How well do first-principles methods describe YAuSn (P63mc)?

### Volume
| source | value | notes |
|---|---|---|
| r2SCAN+rVV10 | 23.19 Å³/atom | calculated |
| DFT (LDA) | 22.12 Å³/atom | calculated |
| DFT-r2SCAN | 23.54 Å³/atom | calculated |
| HISS+SOC | 23.14 Å³/atom | calculated |
| SCAN+rVV10 | 22.77 Å³/atom | calculated |
| SevenNet-l3i5 (machine-learned potential) | 24.02 Å³/atom | calculated |
| SevenNet-0 (machine-learned potential) | 24.11 Å³/atom | calculated |
| DFT-HSE06 | 23.4 Å³/atom | calculated |
| PET-OMAD-S (machine-learned potential) | 22.74 Å³/atom | calculated |
| PET-OMat-S (machine-learned potential) | 23.86 Å³/atom | calculated |
| optB86b-vdW | 23.24 Å³/atom | calculated |
| DFT-PBE | 23.89 Å³/atom | calculated |
| r2SCAN+SOC | 23.42 Å³/atom | calculated |
| DFT-PBEsol | 22.8 Å³/atom | calculated |
| experiment | 22.87 Å³/atom | diffraction |

### Lattice constant a
| source | value | notes |
|---|---|---|
| DFT-PBEsol | 4.641 Å | calculated |
| DFT-PBE | 4.705 Å | calculated |
| DFT-r2SCAN | 4.669 Å | calculated |
| experiment | 4.636 Å | diffraction |

### Lattice constant c
| source | value | notes |
|---|---|---|
| DFT-PBE | 7.465 Å | calculated |
| DFT-r2SCAN | 7.482 Å | calculated |
| DFT-PBEsol | 7.334 Å | calculated |
| experiment | 7.373 Å | X-ray diffraction |